Calculated properties

Compound	Symmetry	System	Theory	Remark	Result	measured
low-temperature GeS₂	Fdd2, No. 43	-	PBE	it relaxed far from the starting structure	lattice constant a 11.055 Å; unit cell dimension b 23.033 Å; unit-cell parameter c 8.385 Å	a = 11.66, b = 22.34, c = 6.86 Å (diffraction, on the paper's own axes)
EuCdGeS4	Ama2	-	PBE	-	Eu spin magnetic moment m_s 6.79 Bohr magnetons	-
NdB₆	Pm3̄m, No. 221	-	optB88-vdW	-	incompressibility 176 GPa	bulk modulus 205 GPa (single crystal, 200 K, ultrasonic)
Bi₄O₃(BO₃)₂	P2₁/c, No. 14	-	r2SCANh	-	ΔE_f -1.74 eV atom⁻¹	-
L12 ZrRh₃	-	-	revPBE+D3	-	aggregate shear modulus 132 GPa; Young's modulus of a randomly oriented polycrystal 335 GPa; Poisson's ratio of a randomly oriented polycrystal 0.266; C11 360 GPa; C12 178 GPa; C13 178 GPa	-
titanite-type CaSi2O5	C2/c	-	RPBE, Reuss's bound, as under hydrostatic pressure	-	incompressibility 145 GPa	bulk modulus 178.2 GPa (titanite structure, A2/a, isothermal, high-pressure phase, K' fixed at 4, high-pressure X-ray diffraction)
KDP-type NH₆AsO₄	-	-	r2SCAN+rVV10	-	calculated VBM–CBM gap 5.05 eV	-
Tl₃VS₄	I4̄3m, No. 217	-	PBE+U	-	lattice constant a 7.689 Å	a = 7.497 Å (cubic)
Bi2Hg3S2Cl8	C2/m	-	r2SCAN	-	volume per atom 27.4 Å3/atom	volume 26.40 Å³/atom (293 K, diffraction)
Heusler Mn2VAl	Fm-3m	-	OFR2	-	Mn spin magnetic moment m_s 1.49 Bohr magnetons; V spin magnetic moment m_s 0.88 Bohr magnetons	ordered moment 1.5 μB (for Mn, give or take 0.3, by neutron diffraction), ordered moment 0.9 μB (for V, by neutron diffraction)
BaLa2In2S7	Pbam	-	rev-vdW-DF2	-	volume per atom 24.3 Å3/atom	-
nickelphosphide (Ni₃P)	-	-	PET-OMat (a learned potential that was trained on PBE), at its own relaxed structure and not DFT's	-	volume per atom 10.9 Å3/atom	volume 10.98 Å³/atom (diffraction)
alpha-Li₂O	-	-	vdW-DF2	-	lattice constant a 4.645 Å	a = 4.619 Å (antifluorite)
Rb₂In₂(Te₄O₁₀)(TeO₃)₂	P1̄, No. 2	r²SCAN-relaxed geometry	PBE0	-	calculated E_g^dir 5.14 eV	-
AlB2-type ScB₂	-	-	optB86b-vdW	-	C33 379 GPa; C44 188 GPa; C66 225 GPa	-
rhombohedral GaF₃	-	-	revPBE	-	calculated E_g^dir 4.44 eV	band gap 9.8 eV
phase II CsNO₃	-	-	vdW-DF2	-	lattice constant a 11.067 Å; unit-cell parameter c 7.835 Å	a = 10.902, c = 7.74 Å (diffraction)
strontianite (SrCO3)	Pnma	-	HSE06	-	lattice constant a 6.095 Å; unit-cell parameter c 8.428 Å	a = 6.023 Å (powder X-ray diffraction, on the paper's own axes)
Cr₃B₄	Immm, No. 71	-	optB88-vdW	-	Cr spin magnetic moment m_s 0.00 Bohr magnetons	-
farringtonite Mg₃(PO₄)₂	P2₁/c, No. 14	-	r2SCAN	-	calculated VBM–CBM gap 5.92 eV	-
Ni₂TiSn	Fm3̄m, No. 225	-	r2SCAN	-	ΔE_f -0.43 eV atom⁻¹	formation enthalpy -187 kJ/mol (298 K, direct reaction calorimetry)
Ti₃O₅(OH)₂	C2/m, No. 12	-	HSE06+D3	-	ΔE_f -2.56 eV atom⁻¹	-
Fe₂SiO₄ olivine	-	-	LDA	-	incompressibility 156 GPa	bulk modulus 132 GPa (olivine, single crystal, 300 K, isothermal, K' fixed at 4, to 14.0 GPa, natural sample with minor Mn and Mg, high-pressure X-ray diffraction)
CuV2S4	Fd-3m	-	revTPSS	in its own antiferromagnetic order	magnetic moment per atom 0.00 μB per atom	-